{"compound": "BaAu3Si (barium gold silicide)", "space_group": "I4mm", "system": "(100) face, film 7.0 angstroms in thickness", "method": "r²SCAN", "specific surface energy [J/m2]": 0.7}
{"compound": "L12 MnNi3", "system": "Nb_Ni center, 1 in every 24 substituted", "method": "MACE-MPA-0 (machine-learned potential)", "ΔE_sub [eV]": 0.4}
{"compound": "Au-Cu compound Au5Cu", "system": "(010) thin film, approximately 8 Å in thickness, {11-20}-oriented with respect to the parent hexagonal axes", "method": "vdW-DF-cx", "mean density of states in a window of roughly ±0.2 eV centred on EF [states/eV per atom]": 0.326}
{"compound": "Ga6NP3As2", "space_group": "P1", "system": "neutral N-on-P antisite (site 2 of 3), 24-atom cell", "method": "r2SCAN0", "theoretical width of the largest electronic gap close to EF [eV]": 0.836, "theoretical E_gap (HOMO-LUMO) [eV]": 0.836}
{"compound": "TaCoNiSi3", "space_group": "R3m", "method": "SOGGA", "mean density of states in a window of roughly ±0.2 eV centred on EF [states/eV per atom]": 0.253}
{"compound": "Mo-Ir compound MoIr3", "space_group": "P6_3/mmc", "system": "(0001) face, film 8.7 angstroms in thickness", "method": "HSE", "E_vac − EF [eV]": 5.4}
{"compound": "orthorhombic MgSiN2", "system": "Pd_Si center, 1 in every 8 substituted", "expt.": "undoped MgSiN2 (Pna21): band gap = 5.6 eV (X-ray emission and absorption)", "method": "DD-r2SCANH", "theoretical width of the largest electronic gap close to EF [eV]": 2.479, "theoretical E_gap (HOMO-LUMO) [eV]": 2.165, "total magnetic moment per cell [μ_B]": 2, "max. atomic spin moment ms [μ_B]": 0.824}
{"compound": "Ti-Nb-Mo compound Ti4Nb2Mo", "space_group": "P-1", "system": "(001) face, film 6.0 angstroms in thickness", "method": "HSE", "E_vac − EF [eV]": 3.8}
{"compound": "Ti4CrCN4", "space_group": "C2/m", "method": "HSE", "remark": "not the ground state", "mean density of states in a window of roughly ±0.4 eV centred on EF [states/eV per atom]": 0.259, "spin polarization near the Fermi level [%]": -3.79, "max. atomic spin moment ms [μ_B]": 2.450}
{"compound": "half-Heusler TmNiSb", "expt.": "band gap = 0.26 eV (polycrystal, 97% dense, Arrhenius fit of the intrinsic resistivity above 750 K)", "method": "GGA-PBEsol", "theoretical energy gap [eV]": 0.0}
{"compound": "Sr-Pd-Ga-Al compound Sr2Pd4Ga3Al", "space_group": "P-4m2", "method": "r2SCAN+SOC", "mean density of states in a window of roughly ±0.4 eV centred on EF [states/eV per atom]": 0.498}
{"compound": "(010) Cd3Se2Te surface", "space_group": "Imm2", "system": "film 13.2 angstroms in thickness", "method": "bond-order (force field)", "specific surface energy [J/m2]": 0.7}
{"compound": "FeZn2", "space_group": "Cmcm", "system": "(001) surface, 10.5 Å film", "method": "SevenNet-l3i5 (machine-learned potential)", "specific surface energy [J/m2]": 1.1}
{"compound": "Sc-Au-Zn compound Sc2Au2Zn3", "space_group": "C2/m", "method": "HSE", "remark": "doubtful: it includes the strain energy of another functional's geometry", "formation enthalpy [eV atom⁻¹]": -0.6}
{"compound": "BaCu2Si (barium copper silicide)", "space_group": "P6_3/mmc", "method": "MACE-MPA-0 (machine-learned potential)", "formation enthalpy [eV atom⁻¹]": -0.3}
{"compound": "Ta4SiSe8", "space_group": "F-43m", "system": "(001) surface, 5.2 Å film", "method": "GGA-PBEsol", "E_vac − EF [eV]": 4.5}
{"compound": "Co2NiSi3 (cobalt nickel silicide)", "space_group": "P-3m1", "method": "GGA-PBEsol", "formation enthalpy [eV atom⁻¹]": -0.5}
{"compound": "KNaAsH", "space_group": "P3m1", "method": "HSE", "theoretical energy gap [eV]": 1.4}
{"compound": "RhPdAs (rhodium palladium arsenide)", "system": "(10-10) thin film, film thickness ~11 Å, plane indexed on the ordered lattice", "method": "HISS", "mean density of states in a window of roughly ±0.2 eV centred on EF [states/eV per atom]": 0.222}
{"compound": "Cu2CrS4", "space_group": "P-42m", "system": "sheet, 2 layers", "method": "r2SCAN+rVV10", "cleaving energy [J/m2]": 0.3}
{"compound": "Tl2Cu2HfSe4 (thallium copper hafnium selenide)", "space_group": "C2/m", "system": "neutral Vac_Tl center, relative to the pure elements, supercell of 27 atoms", "method": "GGA-PBEsol", "E_f [eV]": 0.5}
{"compound": "BaLaPd2As2 (barium lanthanum palladium arsenide)", "space_group": "P-3m1", "method": "r²SCAN", "mean density of states in a window of roughly ±0.4 eV centred on EF [states/eV per atom]": 0.315}
{"compound": "RhZnSb (rhodium zinc antimonide)", "space_group": "F-43m", "system": "neutral Vac_Rh center, supercell size: 24 atoms", "method": "r²SCAN", "mean radial shift ⟨Δr⟩ of the defect's first neighbours (negative if inward) [Å]": -0.067, "maximum atomic displacement in the host lattice [Å]": 0.072}
{"compound": "YPd2Ga", "space_group": "Pnma", "system": "(110) surface, 7.6 Å film", "method": "HSE", "theoretical energy gap [eV]": 0.0}